compound & symmetry & case & method & remark & result & observed \\
\hline
NiCuAl2 & P4/mmm, No. 123 & - & DFT (PBEsol) & - & stiffness matrix element C13 134.8 GPa; stiffness matrix element C33 197.6 GPa; stiffness matrix element C44 119.0 GPa; directionally averaged bare plasma frequency 6.891 eV; bare in-plane plasma frequency ω_p,ab 6.979 eV; unscreened plasma frequency along c 6.711 eV & - \\
AlB2-type lutetium diboride & - & - & DFT (PBEsol) & doubtful & stiffness matrix element C13 82.96 GPa & - \\
w-boron nitride & P63mc, No. 186 & P = 7.5 GPa & DFT (PBEsol) & - & stiffness matrix element C13 73.92 GPa; stiffness matrix element C33 1107 GPa; stiffness matrix element C44 341.1 GPa; Poisson's ratio ν_H in the Hill approximation 0.133; polycrystalline longitudinal sound velocity 16.30 km/s; v_t (polycrystal) 10.61 km/s & BN (cubic, F-43m) at ambient pressure: Poisson's ratio 0.12; BN (wurtzite, P63mc) at ambient pressure: longitudinal speed of sound 16000 m/s, or 16 km/s (orientational average, inelastic X-ray scattering), transverse speed of sound 11450 m/s (orientational average, inelastic X-ray scattering) \\
GaBNP & P3m1, No. 156 & under biaxial strain of +2.4% in the (0001) plane & DFT (PBEsol) & - & stiffness matrix element C13 39.73 GPa; stiffness matrix element C33 405.7 GPa; stiffness matrix element C44 82.88 GPa; strain energy per atom 16.33 meV per atom; mean in-plane normal stress in the tension-positive convention 9.085 GPa; Poisson's ratio ν_H in the Hill approximation 0.184 & - \\
lithium cyanamide & I4/mmm, No. 139 & - & DFT (PBEsol) & - & stiffness matrix element C13 43.70 GPa; stiffness matrix element C33 139.5 GPa; stiffness matrix element C44 6.43 GPa; Poisson's ratio ν_H in the Hill approximation 0.365 & - \\
alpha-titanium & P63/mmc, No. 194 & - & DFT (r2SCAN) & - & stiffness matrix element C13 76.36 GPa; stiffness matrix element C33 198.6 GPa; stiffness matrix element C44 51.90 GPa; directionally averaged bare plasma frequency 3.915 eV; bare in-plane plasma frequency ω_p,ab 3.851 eV; unscreened plasma frequency along c 4.040 eV & C13 69 GPa (α, hexagonal close-packed, single crystal, 298 K, adiabatic), C33 180.7 GPa (hcp, single crystal, 298 K), C44 47 GPa (hcp alpha, single crystal, ultrasonic), plasma energy 2.52 eV (Drude fit by eye to infrared optical constants) \\
MgCN2 & R-3m & +2.4% biaxial strain in the (0001) plane & DFT (PBEsol) & - & stiffness matrix element C13 52.72 GPa; stiffness matrix element C33 340.6 GPa; stiffness matrix element C44 6.57 GPa; strain energy per atom 6.015 meV per atom; mean in-plane normal stress in the tension-positive convention 3.774 GPa; Poisson's ratio ν_H in the Hill approximation 0.360 & - \\
Na & P63/mmc & - & DFT (PBE) & - & stiffness matrix element C13 4.40 GPa; stiffness matrix element C33 18.08 GPa; stiffness matrix element C44 3.23 GPa; directionally averaged bare plasma frequency 6.159 eV; bare in-plane plasma frequency ω_p,ab 6.136 eV; unscreened plasma frequency along c 6.205 eV & Na (Im-3m): plasma energy 5.91 eV (from optical plasma edge, core polarisation neglected); Na (bcc, Im-3m): plasma energy 5.71 eV (optical) \\
wurtzite beryllium sulfide & P63mc, No. 186 & - & DFT (PBEsol) & - & stiffness matrix element C13 39.67 GPa; stiffness matrix element C33 221.0 GPa; stiffness matrix element C44 54.39 GPa; Poisson's ratio ν_H in the Hill approximation 0.227; polycrystalline longitudinal sound velocity 8.748 km/s; v_t (polycrystal) 5.200 km/s & - \\
VMoC & P3m1, No. 156 & - & DFT (r2SCAN) & - & stiffness matrix element C13 148.2 GPa; stiffness matrix element C33 478.9 GPa; stiffness matrix element C44 117.9 GPa; directionally averaged bare plasma frequency 5.241 eV; bare in-plane plasma frequency ω_p,ab 4.954 eV; unscreened plasma frequency along c 5.772 eV & - \\
HfWCN & P3m1, No. 156 & - & DFT (PBEsol) & - & stiffness matrix element C13 120.2 GPa; stiffness matrix element C33 788.7 GPa; stiffness matrix element C44 165.6 GPa; directionally averaged bare plasma frequency 3.666 eV; bare in-plane plasma frequency ω_p,ab 4.383 eV; (ρλ)_avg over directions 15.44 10⁻¹⁶ Ω m² & - \\
ScYGaN3 & P3m1, No. 156 & - & DFT (PBEsol) & - & stiffness matrix element C13 100.6 GPa; stiffness matrix element C33 378.6 GPa; stiffness matrix element C44 79.79 GPa; Poisson's ratio ν_H in the Hill approximation 0.318; polycrystalline longitudinal sound velocity 7.192 km/s; v_t (polycrystal) 3.717 km/s & - \\
alpha-scandium & - & - & DFT (r2SCAN) & - & stiffness matrix element C13 28.62 GPa; stiffness matrix element C33 96.82 GPa; stiffness matrix element C44 24.54 GPa; directionally averaged bare plasma frequency 3.785 eV; bare in-plane plasma frequency ω_p,ab 3.068 eV; unscreened plasma frequency along c 4.914 eV & C13 29.4 GPa (α, close-packed hexagonal, single crystal, 300 K), C33 105.1 GPa (α, close-packed hexagonal, single crystal, 300 K), C44 27.7 GPa (hcp, single crystal, 298 K) \\
2H-SnS2 & P-3m1 & - & PBE+D3(BJ) & - & stiffness matrix element C13 13.81 GPa; stiffness matrix element C33 29.63 GPa; stiffness matrix element C44 11.15 GPa; Poisson's ratio ν_H in the Hill approximation 0.234 & C33 39 GPa (2H (also labelled 1T), trigonal berndtite, single crystal, 295 K, rho*v_L^2 from time-domain Brillouin scattering velocity) \\
argutite (germania) & - & P = 4 GPa & DFT (PBEsol) & - & stiffness matrix element C13 181.6 GPa; stiffness matrix element C33 557.0 GPa; stiffness matrix element C44 148.8 GPa; Poisson's ratio ν_H in the Hill approximation 0.270; polycrystalline longitudinal sound velocity 8.345 km/s; v_t (polycrystal) 4.684 km/s & GeO2 (P42/mnm) at ambient pressure: C13 187.4 GPa (single crystal, ultrasonics), C33 599.4 GPa (single crystal, ultrasonics), C44 161.5 GPa (single crystal, ultrasonics); GeO2 (rutile, P42/mnm) at ambient pressure: Poisson's ratio 0.256 (293 K, Hill average of single-crystal elastic constants, ultrasonic pulse), longitudinal speed of sound 8.56 km/s (293 K, Hill average of single-crystal elastic constants, ultrasonic pulse), transverse speed of sound 4.9 km/s (298 K) \\
TaMoC2 & P-6m2, No. 187 & - & DFT (r2SCAN) & - & stiffness matrix element C13 150.6 GPa; stiffness matrix element C33 834.2 GPa; stiffness matrix element C44 159.9 GPa; directionally averaged bare plasma frequency 4.515 eV; bare in-plane plasma frequency ω_p,ab 5.195 eV; unscreened plasma frequency along c 2.679 eV & - \\
CdMgTe2 & R3m, No. 160 & - & DFT (PBEsol) & - & stiffness matrix element C13 26.79 GPa; stiffness matrix element C33 61.34 GPa; stiffness matrix element C44 11.00 GPa; Poisson's ratio ν_H in the Hill approximation 0.352; polycrystalline longitudinal sound velocity 3.410 km/s; v_t (polycrystal) 1.629 km/s & - \\
TiTaRu2 & P4/mmm & - & DFT (PBEsol) & - & stiffness matrix element C13 218.8 GPa; stiffness matrix element C33 323.2 GPa; stiffness matrix element C44 93.88 GPa; directionally averaged bare plasma frequency 4.803 eV; bare in-plane plasma frequency ω_p,ab 4.711 eV; unscreened plasma frequency along c 4.981 eV & - \\
TiSiC2 & P-4m2, No. 115 & - & DFT (PBE) & - & stiffness matrix element C13 130.2 GPa; stiffness matrix element C33 299.8 GPa; stiffness matrix element C44 57.25 GPa; Poisson's ratio ν_H in the Hill approximation 0.342; polycrystalline longitudinal sound velocity 8.772 km/s; v_t (polycrystal) 4.294 km/s & - \\
TaRhAl2 & P4/mmm, No. 123 & - & DFT (PBEsol) & - & stiffness matrix element C13 140.8 GPa; stiffness matrix element C33 237.6 GPa; stiffness matrix element C44 115.6 GPa; directionally averaged bare plasma frequency 5.259 eV; bare in-plane plasma frequency ω_p,ab 5.747 eV; unscreened plasma frequency along c 4.115 eV & - \\
HfNbC2 & P4/mmm & - & DFT (PBEsol) & - & stiffness matrix element C13 117.6 GPa; stiffness matrix element C33 624.0 GPa; stiffness matrix element C44 181.3 GPa; directionally averaged bare plasma frequency 6.084 eV; bare in-plane plasma frequency ω_p,ab 5.880 eV; unscreened plasma frequency along c 6.473 eV & - \\
MoPd3 & I4/mmm, No. 139 & - & DFT (PBEsol) & - & stiffness matrix element C13 190.9 GPa; stiffness matrix element C33 343.0 GPa; stiffness matrix element C44 140.1 GPa; directionally averaged bare plasma frequency 4.697 eV; bare in-plane plasma frequency ω_p,ab 5.366 eV; unscreened plasma frequency along c 2.934 eV & - \\
MgZn2Se3 & I-4m2, No. 119 & - & DFT-LDA & - & stiffness matrix element C13 53.80 GPa; stiffness matrix element C33 86.99 GPa; stiffness matrix element C44 30.95 GPa; Poisson's ratio ν_H in the Hill approximation 0.334; polycrystalline longitudinal sound velocity 4.490 km/s; v_t (polycrystal) 2.244 km/s & - \\
TaRhCo2 & P4/mmm, No. 123 & - & DFT (r2SCAN) & - & stiffness matrix element C13 192.3 GPa; stiffness matrix element C33 407.9 GPa; stiffness matrix element C44 193.4 GPa; directionally averaged bare plasma frequency 4.631 eV; bare in-plane plasma frequency ω_p,ab 4.579 eV; unscreened plasma frequency along c 4.734 eV & - \\
RuIrGeSi & P4mm & - & DFT (PBEsol) & - & stiffness matrix element C13 193.6 GPa; stiffness matrix element C33 320.9 GPa; stiffness matrix element C44 36.05 GPa; directionally averaged bare plasma frequency 5.879 eV; bare in-plane plasma frequency ω_p,ab 6.127 eV; unscreened plasma frequency along c 5.350 eV & - \\
T2-MgAl2C2 & P-3m1, No. 164 & - & DFT (PBEsol) & - & stiffness matrix element C13 48.39 GPa; stiffness matrix element C33 228.3 GPa; stiffness matrix element C44 89.32 GPa; Poisson's ratio ν_H in the Hill approximation 0.221; polycrystalline longitudinal sound velocity 9.424 km/s; v_t (polycrystal) 5.642 km/s & - \\
HfNbN2 & P-6m2, No. 187 & - & DFT (PBEsol) & - & stiffness matrix element C13 116.7 GPa; stiffness matrix element C33 747.2 GPa; stiffness matrix element C44 151.7 GPa; directionally averaged bare plasma frequency 3.785 eV; bare in-plane plasma frequency ω_p,ab 4.275 eV; unscreened plasma frequency along c 2.533 eV & - \\
AlGa2P2As & I-4m2, No. 119 & - & DFT (PBEsol) & - & stiffness matrix element C13 58.30 GPa; stiffness matrix element C33 122.4 GPa; stiffness matrix element C44 60.14 GPa; Poisson's ratio ν_H in the Hill approximation 0.254; Vickers hardness H_V from an empirical formula 7.128 GPa; polycrystalline longitudinal sound velocity 5.992 km/s & - \\
PdAgSnSb & P3m1, No. 156 & - & DFT (r2SCAN) & - & stiffness matrix element C13 51.10 GPa; stiffness matrix element C33 131.2 GPa; stiffness matrix element C44 27.13 GPa; directionally averaged bare plasma frequency 6.231 eV; bare in-plane plasma frequency ω_p,ab 6.726 eV; unscreened plasma frequency along c 5.100 eV & - \\
TiO & P63/mmc & - & DFT (PBEsol) & - & stiffness matrix element C13 117.6 GPa; stiffness matrix element C33 618.5 GPa; stiffness matrix element C44 216.9 GPa; Poisson's ratio ν_H in the Hill approximation 0.213; polycrystalline longitudinal sound velocity 9.265 km/s; v_t (polycrystal) 5.593 km/s & - \\
CdZnS2 & P3m1, No. 156 & - & DFT (PBEsol) & - & stiffness matrix element C13 47.98 GPa; stiffness matrix element C33 128.2 GPa; stiffness matrix element C44 19.54 GPa; Poisson's ratio ν_H in the Hill approximation 0.349; polycrystalline longitudinal sound velocity 4.637 km/s; v_t (polycrystal) 2.235 km/s & - \\
HfZrCSi & P4/mmm, No. 123 & - & DFT (PBEsol) & - & stiffness matrix element C13 59.18 GPa; stiffness matrix element C33 356.6 GPa; stiffness matrix element C44 65.95 GPa; directionally averaged bare plasma frequency 2.993 eV; bare in-plane plasma frequency ω_p,ab 3.149 eV; unscreened plasma frequency along c 2.652 eV & - \\